Computed values

When CaPd2Sn (R-3m) is calculated with HSE06, the mean density of states in a window of roughly ±0.2 eV centred on E_F is 0.397 states/eV per atom, the average Fermi velocity is 8.518 10⁵ m/s, the arithmetic mean of the Voigt and Reuss shear moduli is 30.43 GPa, the isotropic Young's modulus in the Voigt–Reuss–Hill (VRH) scheme is 76.44 GPa, the C11 is 157.9 GPa and the C12 is 72.15 GPa.
When Cd2Hg2MgS5 (R3m, rhombohedral) is calculated with LDA, the volume is 24.1 A^3/atom.
We ran HSE06 on Ta2PdAu3 (P4mm) and found that its lowest zone-center optical phonon frequency (negative if imaginary) is 69.48 cm-1.
When CoGaScZn (F-43m, cubic) is calculated with r²SCAN, the E_f is -0.24 eV atom⁻¹.
We ran r2SCAN+rVV10 on Cd2ClI5Mn (Cm, monoclinic) (-1.5% uniaxial strain along [100]) and found that its distance from Cd to its farthest first-shell neighbor is 3.027 Å and its average lateral strain is 0.449 %.
When As4CdPb2Zn (I-4, tetragonal) (on the lattice of CdZnPb2Sb4) is calculated with optB88-vdW, the mean density of states in a window of roughly ±0.2 eV centred on E_F is 0.182 states/eV per atom.
When Ti2IClBr4 (Pm) (on the lattice of Zr2IClBr4) is calculated with rVV10, the theoretical minimum direct energy gap is 0.185 eV.
When Y2PdRh (P4/mmm) is calculated with PBEsol, the E_f is -0.83 eV atom⁻¹.
We ran AM05 on B4HfTa (P6/mmm, hexagonal) and found that its volume is 9.3 A^3/atom.
When InRu3Zr2 (P4/mmm, tetragonal) (on the lattice of Ta2Ru3In) is calculated with LDA, the mean density of states in a window of roughly ±0.2 eV centred on E_F is 0.368 states/eV per atom.
We ran CAM-B3LYP on O2Sn (Pbca, orthorhombic) and found that its volume is 11.3 A^3/atom. Measurements on O2Sn (P42/mnm) find a volume of 11.91 Å³/atom (diffraction).
When BGaP4Sb2 (Pm, monoclinic) is calculated with evGW0@r2SCAN, the theoretical minimum direct energy gap is 1.600 eV.
When In2Mg6N (Fm-3m, cubic) is calculated with HSE06 (remark: doubtful: it includes the strain energy of another functional's geometry), the E_f is -0.26 eV atom⁻¹.
When Ta3Ti (Immm, orthorhombic) (at 8 GPa) is calculated with r²SCAN (remark: without LO-TO splitting), the maximum zone-center phonon frequency (no LO-TO splitting) is 236 cm-1.
When Ag2HfBr2Cl4 (C2/m) is calculated with rVV10, the volume is 26.9 A^3/atom.
When TiGe2C3 (P63mc) (on the lattice of TiSi2C3) is calculated with DD-r2SCANH, the theoretical electronic band gap is 1.64 eV.
We ran PBEsol on NbV2CN2 (Amm2) and found that its electron-phonon resistivity at 300 K is 32.5 μΩ-cm.
We ran mBEEF on Al4Co6NbTa (I4/mmm, tetragonal) (-2.25% biaxial strain in the (001) plane) and found that its theoretical electronic band gap is 0.00 eV.
We ran PET-OMAD-S (machine-learned potential) on CrB4 (Immm) (+1.6% biaxial strain in the (001) plane, other dimensions held) (remark: without LO-TO splitting) and found that its maximum zone-center phonon frequency (no LO-TO splitting) is 910 cm-1.
When HfO4Ti (I-4m2, tetragonal) is calculated with MACE-MPA-0 (machine-learned potential), the volume is 13.0 A^3/atom.
When B3 BeS (+3% biaxial strain in the (001) plane) is calculated with r²SCAN, the volume is 15.0 A^3/atom.
We ran r2SCAN+rVV10 on O3Sn2 (R-3, rhombohedral) (+1.2% biaxial strain in the (0001) plane) (remark: without LO-TO splitting) and found that its maximum zone-center phonon frequency (no LO-TO splitting) is 640 cm-1.
We ran MN12-SX on CdCN2 (R-3m) (+1% biaxial strain in the (0001) plane, other dimensions held) and found that its theoretical minimum direct energy gap is 3.230 eV.
When Co4GdMn (F-43m, cubic) is calculated with OFR2 (remark: not the ground state), the mean density of states in a window of roughly ±0.2 eV centred on E_F is 1.109 states/eV per atom, the spin polarization near E_F is -78.21 % and the maximum site-projected spin moment is 6.547 μB.